{"compound": "cubic indium bismuthide", "space_group": "#225", "method": "DFT-PBEsol", "volume [Å³ per atom]": 29.9, "measured": "InBi (P4/nmm): volume = 29.88 Å³/atom (diffraction)"}
{"compound": "tetragonal ferrous iodide", "space_group": "#123", "system": "on the lattice of CuI2", "method": "DFT (LDA)", "net moment [μB per atom]": 1.13}
{"compound": "hexagonal Mn6P4Ti", "space_group": "#187", "method": "DFT-PBE", "lattice constant a [Å]": 6.762, "lattice constant c [Å]": 3.315}
{"compound": "tetragonal CoSb2Ti5", "space_group": "#140", "system": "-3% biaxial strain in the (100) plane", "method": "r²SCAN+rVV10", "density of states within about 0.4 eV of the Fermi level [states/eV per atom]": 1.106}
{"compound": "purple gold (AuAl2)", "system": "+0.75% uniaxial strain along [001]", "method": "PET-OMat-S (machine-learned potential)", "lowest optical phonon at the zone centre (negative if imaginary) [cm⁻¹]": 200.7}
{"compound": "monoclinic ordered In0.5GaAl0.5O3", "space_group": "#8", "method": "HSE06@PBE", "computed smallest direct gap [eV]": 3.815}
{"compound": "cubic perovskite SRO", "method": "DFT-PBEsol", "volume [Å³ per atom]": 12.0, "measured": "SrRuO3 (Pnma): volume = 12.08 Å³/atom (diffraction)"}
{"compound": "hexagonal AlInS3", "space_group": "#194", "method": "SevenNet-0 (machine-learned potential)", "remark": "without LO-TO splitting", "top optical phonon [cm⁻¹]": 388}
{"compound": "monoclinic ordered Ge0.5Si0.5O2", "space_group": "#14", "method": "rigid-ion Morse (force field)", "volume [Å³ per atom]": 8.9}
{"compound": "orthorhombic FeO2Tl2", "space_group": "#72", "method": "PBE+U", "lattice constant a [Å]": 7.344, "lattice constant b [Å]": 10.03, "lattice constant c [Å]": 5.959}
{"compound": "tetragonal FeNi6Pt", "space_group": "#123", "method": "DFT-r2SCAN", "density of states within about 0.2 eV of the Fermi level [states/eV per atom]": 1.105, "spin polarisation near the Fermi level [%]": -70.53, "largest spin moment on one atom [μB]": 3.317}
{"compound": "monoclinic Co4Si4VZr", "space_group": "#12", "method": "DFT-PBEsol", "density [g/cm³]": 6.411, "mean distance to the nearest neighbour [Å]": 2.313, "lattice constant a [Å]": 10.30, "lattice constant b [Å]": 3.633, "lattice constant c [Å]": 7.241, "β of the conventional cell [°]": 110.4}
{"compound": "rhombohedral In2LuMnNi4", "space_group": "#166", "system": "+1.6% biaxial strain in the (0001) plane, other dimensions held", "method": "PET-OMat-S (machine-learned potential)", "energy relative to the unstrained cell [meV/atom]": 6.583, "mean in-plane stress, positive in tension [GPa]": 4.169}
{"compound": "tetragonal O2PbZn", "space_group": "#129", "system": "+1% biaxial strain in the (001) plane", "method": "PBE+D3(BJ)", "lowest optical phonon at the zone centre (negative if imaginary) [cm⁻¹]": 33.25}
{"compound": "trigonal ordered Ge0.5Sn0.5PbC", "space_group": "#156", "method": "MACE-MPA-0 (machine-learned potential)", "remark": "doubtful: it relaxed to a cell whose proportions differ from the given one's by over 8%", "energy of formation [eV per atom]": 0.95}
{"compound": "spinel cobalt rhodite", "system": "-2% biaxial strain in the (001) plane", "method": "DFT-r2SCAN", "volume [Å³ per atom]": 10.8}